| Formula | Symmetry | System | Functional | Remark | Result | measured |
|---|---|---|---|---|---|---|
| Fe₄Si | I4/m, No. 87 | - | r2SCAN | - | largest local moment 2.63 μ_B; μ0M 2.02 T; absolute value of the spin polarization at EF 25 %; ferromagnetic stabilization energy relative to the lowest competing magnetic order 151 meV per magnetic atom | - |
| germanium monosulfide(010) surface | Cmcm, No. 63 | - | r2SCAN+rVV10 | - | valence band maximum below the vacuum level 5.10 eV | GeS (orthorhombic (GeS-type, Pnma)): ionisation energy 5.7 eV (photoemission) |
| Ge3Se4 | C2/m | (40-1) surface | r2SCAN+rVV10 | - | γ_surf 0.31 J m-2 | - |
| AlInCu₂Se₄(101) surface | I4̄, No. 82 | - | HSE06, as a correction to r2SCAN+rVV10 | - | HSE06 ionization potential 5.79 eV; EA (HSE06, most stable surface) 4.13 eV | - |
| MoAs₂O₇ | P2₁/c, No. 14 | scheme: MBD-FI, parts: layers | HSE06 without dispersion (on r2SCAN+D4's structures) | - | exfoliation energy E_exf at the HSE06 level with no vdW term 1.3 meV/Å² | - |
| tetragonal SrHfO3 | I4/mcm | interstitial Li | a hydrogen-like model (on r2SCAN's band mass) | a hydrogen-like estimate | donor energy level below the bottom of the conduction band 0.01 eV; deepest defect level measured from the nearest band edge 0.01 eV | - |
| Fe₂CeSi₂(103) surface | I4/mmm, No. 139 | - | r2SCAN | - | γ_surf 1.45 J m-2 | - |
| PtMo | Pmma, No. 51 | - | r2SCAN+rVV10 | - | density 16.12 g/cm³; decomposition energy ΔEd (compound minus competing phases) -59 meV per atom; cohesive energy 6.42 eV/atom; DOS at EF 0.68 per eV per atom | PtMo (phase not stated): density 15.7 g/cm³ (approximate) |
| WBiSbO₆ | C2, No. 5 | - | r2SCAN+rVV10 | - | ΔHf -1.88 eV/atom | - |
| Bi₃La₄ | I4̄3d, No. 220 | - | r2SCAN | - | density 8.05 g/cm³; decomposition energy ΔEd (compound minus competing phases) 24 meV per atom; cohesive energy 4.34 eV/atom; DOS at EF 0.59 per eV per atom | - |
| tungsten(VI) oxide | P2₁/c, No. 14 | F at an interstitial site | the study of a defect in HSE06 (with r2SCAN's lattice and size correction) | - | donor level below the CBM (HSE06) 1.23 eV; HSE06 defect acceptor level above the VBM 1.85 eV; depth of the deepest CTL from the closest band edge (HSE06 hybrid functional) 1.53 eV | - |
| skutterudite rhodium triarsenide | - | - | r2SCAN+rVV10 | - | ΔHf -0.50 eV/atom | - |
| Bi₂Ge₂Se₅(0001) surface | P3̄m1, No. 164 | - | r2SCAN+rVV10 | - | valence band maximum below the vacuum level 5.62 eV | - |
| Sc8Ni2Ru | C2/m | - | r2SCAN | - | density 4.44 g/cm³; decomposition energy ΔEd (compound minus competing phases) -2 meV per atom; cohesive energy 4.67 eV/atom; DOS at EF 1.10 per eV per atom | - |
| AuSr₂P | P2₁/m, No. 11 | substitutional Rb impurity at the Sr site | r2SCAN+rVV10, against HSE06's band edges | - | deepest defect level measured from the nearest band edge 0.41 eV; donor energy level below the bottom of the conduction band 0.81 eV; dopant acceptor level above the VBM 0.41 eV | - |
| InZnAsSe | R3m, No. 160 | Pd at an interstitial site | the study of a defect (r2SCAN+rVV10, against HSE06's band edges) | - | formation energy of the defect with the Fermi level at mid-gap, under growth conditions that favour it 1.85 eV; interstitial formation energy at mid-gap (elemental reference) 1.19 eV | - |